YPt2B2C (yttrium platinum borocarbide) (I4/mmm), -1% [001] uniaxial strain / HSE / atomic volume 12.7 A^3/atom
Ti2TaRh (Ama2) / WC (remark: doubtful: it includes the strain energy of another functional's geometry) / E_f -0.42 eV per atom
delafossite silver aluminate (R-3m), +1.5% [11-20] uniaxial strain / HSE / onset energy of strong light absorption (abs. coeff. 10/μm) 4.226 eV / optical reflectivity at a wavelength of 589 nm 13.23 % / refractive index at 589 nm 2.143 / k (589 nm) 0.000 / refractive index at 193 nm 1.825 / k (193 nm) 1.289
Ti4GaC3 (P63/mmc), under biaxial strain of +1% in the (0001) plane / r²SCAN / unit-cell parameter a 3.114 Å / c-axis lattice parameter 23.08 Å / mass density 5.092 g/cc / average nearest-neighbor distance 2.204 Å / shortest Ga–neighbor distance in the first coordination shell 2.827 Å / longest Ga–neighbour distance in the first coordination sphere 3.114 Å [experimental value: unstrained Ti4GaC3 (MAX phase, P63/mmc): a = 3.06 Å]
magnesium metagermanate ilmenite, uniaxially strained by -1.5% along [1-100], zero transverse strain / HSE / calculated energy gap 6.17 eV [experimental value: unstrained MgGeO3 (Pbca): optical gap 5.68 eV (polycrystal, 295 K, diffuse reflectance)]
NaNCO (R3m) / LDA / mean clamped-ion dielectric constant 2.230 / directionally averaged long-wavelength refractive index 1.493 / birefringence Δn (n_e − n_o) 0.266 / lowest zone-center optical phonon frequency (negative if imaginary) 141.7 cm^-1 [experimental value: refractive index 1.389 (F5_1 type, at 589 nm, in the basal plane)]
Co3CuInSb (P3m1) / RPA@PBEsol (remark: doubtful: it includes the strain energy of another functional's geometry) / E_f 0.14 eV per atom
ilmenite NiTiO3 (R-3), at 4 GPa / WC / max. atomic spin moment m_s 1.518 μ_B [experimental value: NiTiO3 (trigonal, R-3) at ambient pressure: ordered moment 2.2 μB (for Ni, 4.2 K)]
B3P2As (Pmm2) / HSE / calculated energy gap 1.91 eV
Mn2CoPb3 (Cmmm) / GGA-PBEsol / atomic volume 19.4 A^3/atom
Ce3Te4 (I-43d) / GGA-PBEsol / electronic density of states near the Fermi level (within about 0.4 eV) 3.312 states/eV per atom / spin polarization around the Fermi energy 80.73 % / max. atomic spin moment m_s 1.096 μ_B [experimental value: ordered moment 0.66 μB (for Ce, 1.5 K, neutron powder diffraction)]
ZrTa2Fe3 (P4/mmm), under biaxial strain of +1.2% in the (001) plane / rev-vdW-DF2+SOC / electronic density of states near the Fermi level (within about 0.2 eV) 0.814 states/eV per atom / max. atomic spin moment m_s 0.854 μ_B / largest orbital moment magnitude on any atom 0.031 μ_B